| Compound | Symmetry | Case | Functional | Result | observed |
|---|---|---|---|---|---|
| Ir2Co3Ag | P3m1, no. 156 | - | PBEsol | density of states N(E) averaged over approximately EF ± 0.2 eV 1.121 states/eV per atom; spin polarization near the Fermi level -9.30 %; polycrystalline shear modulus in the Voigt-Reuss-Hill approximation 97.61 GPa; Young's modulus (Voigt–Reuss–Hill average) 256.9 GPa; stiffness matrix element C11 438.5 GPa; stiffness matrix element C12 190.7 GPa | - |
| ScZr2In3 | Cmmm, no. 65 | (1 0 0) surface plane, 13.2 Å thick | optB88-vdW | density of states N(E) averaged over approximately EF ± 0.2 eV 0.952 states/eV per atom | - |
| SrPdAgAs2 | P4/nmm, no. 129 | (1 0 0) surface plane, 8.8 Å thick | r2SCAN+D3(BJ)-ATM | density of states N(E) averaged over approximately EF ± 0.2 eV 0.332 states/eV per atom | - |
| TaIr5 | Cmmm, no. 65 | - | HSE03 | density of states N(E) averaged over approximately EF ± 0.2 eV 0.440 states/eV per atom | - |
| Hf2Ge | I4/mcm | - | r2SCAN-L | density of states N(E) averaged over approximately EF ± 0.2 eV 0.393 states/eV per atom | - |
| MnIr2Al4 | - | thin (0001)-oriented layer, about 13 Å thick, orientation given in the ordered crystal's axes, with indium in place of the outermost aluminum | PBEsol | density of states N(E) averaged over approximately EF ± 0.2 eV 0.436 states/eV per atom; spin polarization near the Fermi level -32.91 %; maximum local spin moment 3.139 μB | - |
| NbV2C | Cmcm, no. 63 | - | r2SCAN+D3(BJ)-ATM | density of states N(E) averaged over approximately EF ± 0.2 eV 0.457 states/eV per atom | - |
| MgZnBi | C2/m, no. 12 | isolated sheet, 1-layer slab | LDA | density of states N(E) averaged over approximately EF ± 0.2 eV 0.213 states/eV per atom | - |
| ThAu2In | - | (110) film, about 12 Å thick, with Ag for the outermost Au | HSE06 | density of states N(E) averaged over approximately EF ± 0.2 eV 0.393 states/eV per atom | - |
| PdNi2Si4 | R-3m, no. 166 | (10-11) surface plane, 12.6 Å thick | r2SCAN | density of states N(E) averaged over approximately EF ± 0.2 eV 0.356 states/eV per atom | - |
| Hf3Zr2C2N3 | I4mm, no. 107 | (1 1 0) surface plane, 4.6 Å thick | PBEsol | density of states N(E) averaged over approximately EF ± 0.2 eV 0.401 states/eV per atom | - |
| L12 Fe3Pt | Pm-3m, no. 221 | - | HSE06 | density of states N(E) averaged over approximately EF ± 0.2 eV 0.680 states/eV per atom; spin polarization near the Fermi level -76.24 %; maximum local spin moment 3.280 μB | ordered moment 2.7 μB (for Fe) |